Simulation summary

formula & symmetry & system & observed & method & remark & energy of formation [eV/atom] \\
\hline
Al3 As1 In1 Sb3 & R3m, No. 160 & - & - & r2SCAN & - & -0.3 \\
C4 Cr1 Nb5 Ti1 W1 & Pm, No. 6 & - & - & PBEsol & - & -0.5 \\
Bi1 Ge2 Sb1 Te5 & Cm, No. 8 & - & - & PET-OMAD-S (machine-learned potential) & - & -0.1 \\
Ca1 O1 Pb1 Sr2 & P4/mmm, No. 123 & - & - & LAK & - & -1.6 \\
rhombohedral GeSe & R3m, No. 160 & nanosheet, 1-layer-thick film & - & rev-vdW-DF2 & - & -0.1 \\
Bi1 Cl1 Te1 & P63mc, No. 186 & nanosheet, 1-layer-thick film & - & r2SCAN+D3(BJ) & - & -0.6 \\
Al1 As3 Ga2 & Imm2, No. 44 & - & - & BLYP+D3(BJ) & doubtful: it includes the strain energy of another functional's geometry & -0.5 \\
ordered Sn0.5Si0.5Se2 & P21/c, No. 14 & - & - & PBEsol & - & -0.2 \\
B2 IrAl & Pm-3m & - & formation enthalpy -185 kJ/mol (give or take 0.018, by direct synthesis calorimetry) & SevenNet-0 (machine-learned potential) & - & -1.0 \\
ordered Mg0.5Zn0.5O & Pmc21, No. 26 & - & - & PBEsol & - & -2.1 \\
Al2SeS & P-3m1 & sheet, 1 layer & - & PET-OMAD-S+D3(BJ) (machine-learned potential) & - & -0.7 \\
Ga4 Pt1 & Ccce, No. 68 & - & - & rev-vdW-DF2 & doubtful: it includes the strain energy of another functional's geometry & -0.3 \\
ordered Mg0.8Zn0.2O & R-3m, No. 166 & - & - & PBEsol & - & -2.5 \\
As2 Cs1 Zr2 & I4/mmm, No. 139 & - & - & PET-OMAD-S (machine-learned potential) & - & -0.7 \\
In4SbAs2P & P-42m & - & - & LAK & - & -0.4 \\
Hf4 Si8 Ta3 Ti1 & Pmm2, No. 25 & - & - & PBE & - & -0.4 \\